First-principles data

ordered Ba2Sn0.5Si0.5Se4 in Pm by r2SCAN+rVV10 → volume per atom 31.4 A^3/atom
ordered Mg0.2Cd0.4Zn0.4O in R3m by PBEsol → theoretical minimum vertical band gap 0.240 eV
TiW5Sb2 in P-4m2 by HSEsol → volume per atom 16.2 A^3/atom
tantalum phosphide in I41md, -3.6% strain along [001], no Poisson relaxation by PBEsol (remark: without LO-TO splitting) → top zone-centre optical mode 429 1/cm; vs experimental value: unstrained TaP (I41md): highest zone-centre phonon = 411 cm⁻¹ (single crystal, Raman at room temperature)
Sn2PbSiO8 in C2/m by r2SCAN+rVV10 → theoretical minimum vertical band gap 0.925 eV
TiMoZn4 in P4/mmm by HSEsol+SOC → volume per atom 14.3 A^3/atom
nitinol in P4/nmm by HSE06 → volume per atom 13.4 A^3/atom; vs experimental value: TiNi (P21/m): volume = 13.64 Å³/atom (diffraction)
ScZn5 in F-43m by r2SCAN-L → E_f -0.11 eV per atom
Sn3ZnO4 in Pm by LDA (remark: doubtful: it includes the strain energy of another functional's geometry) → E_f -1.39 eV per atom
Pt2CuAl in P4mm by LDA → density of states N(E) averaged over approximately EF ± 0.2 eV 0.349 states/eV per atom, mean Fermi speed 5.215 10⁵ m/s
ZnPd2Al4 in Cmmm by HSE06 (remark: doubtful: it includes the strain energy of another functional's geometry) → E_f -0.57 eV per atom
IrRhZnGa in F-43m by MACE-MPA-0 (machine-learned potential) → longitudinal sound velocity vl (polycrystalline) 4.877 km/s, transverse acoustic velocity vT in polycrystalline form 2.522 km/s, Debye temperature ΘD from the average sound velocity 349.5 K